Simulation summary

Task: estimate the rSCAN result for KRbSn2O3 (R-3m).
Answer: theoretical E_g^dir 1.306 eV

Q: What does PET-MAD-S 1.6 (machine-learned potential) give for Pd4Si (P4/nmm)?
A: The cell volume per atom is 15.1 Å³/atom.

Q: What does PBEsol give for CeZnIn (P6_3/mmc) (+1.5% (11-20) biaxial strain)?
A: The perpendicular strain ε_⊥ along the (11-20) normal is -0.891 %.

Q: What does evGW0@PBEsol give for Ge2Bi2Te5 (Cm) (biaxially strained by +1.6% in the (100) plane, cell otherwise fixed)?
A: The theoretical E_g^dir is 0.600 eV.

Task: estimate the r2SCAN result for BaAuAg (C2/m) (-2.25% uniaxial strain along [100], other dimensions held).
Answer: mean NN distance 2.977 Å, shortest Au nearest-neighbour distance 2.781 Å and longest Au–neighbour distance in the first coordination sphere 2.840 Å

Task: estimate the rev-vdW-DF2 result for SrScAg2Ga2 (P-3m1).
Answer: enthalpy of formation -0.45 eV/atom

Task: estimate the PBEsol result for ZnV2O4 (I41/amd) (+1% biaxial strain in the (100) plane).
Answer: N(E) within ~0.4 eV of E_F 0.629 states/eV per atom, maximum site-projected spin moment 1.560 μB, energy relative to the unstrained structure 1.796 meV/atom and average in-plane stress (tensile positive) 3.013 GPa
In experiments on unstrained ZnV2O4 (I41/amd), the ordered moment is 0.65 μB (for V, 1.8 K, neutron powder diffraction).

Task: estimate the PBEsol result for Ti5Co6Ni (Immm) (at 3 gigapascals).
Answer: cell volume per atom 11.9 Å³/atom

Task: estimate the PBEsol result for Mn2IrCo2PdGa2 (P-4m2) (+1.2% (001) biaxial strain).
Answer: cell volume per atom 12.8 Å³/atom

Q: What does PBEsol+DMFT give for MoWSi2C4 (P3m1)?
A: The theoretical E_gap is 0.00 eV.

Q: What does RPA@r²SCAN give for BaO4 (P2/m)?
A: The enthalpy of formation is -1.01 eV/atom.

Q: What does r2SCAN give for LiBaOH (P4/nmm)?
A: The enthalpy of formation is -1.70 eV/atom.